According to GGA-PBEsol, a (001) film of SrSnP (slab thickness of about 9 Å, indexed in the ordered cell, Sn atoms nearest the surface replaced with Pb) has a computed band-gap energy of 0.00 eV.
At the GGA-PBEsol level, monoclinic zirconium titanate (ZrTiO4) [P2_1/m, no. 11] shows a computed band-gap energy of 3.09 eV. Experiment gives ZrTiO4 (alloy, Pbcn) a band gap of 3.65 eV (diffuse reflectance at room temperature).
At the GGA-PBE level, the (11-20) surface of Ni3N [P6322] (9.2 Å film) shows a computed band-gap energy of 0.00 eV.
According to B3LYP, orthorhombic Al2PAs [Pmc2_1, no. 26] has a computed band-gap energy of 2.99 eV.
According to GGA-PBE, KLaHf2O6 [Fm-3m] has a computed band-gap energy of 2.61 eV.
According to GGA-PBE, monoclinic Cd4SeTe3 [Pm, no. 6] has a computed band-gap energy of 0.53 eV.
According to GW (G0W0 from PBE), cubic BaCaZrHfO6 [F-43m, no. 216] has a computed band-gap energy of 5.02 eV.
At the r²SCAN level, Ta2O5 [Pbam] shows a computed band-gap energy of 3.56 eV. Experiment gives Ta2O5 (phase not stated) a band gap of 3.9 eV.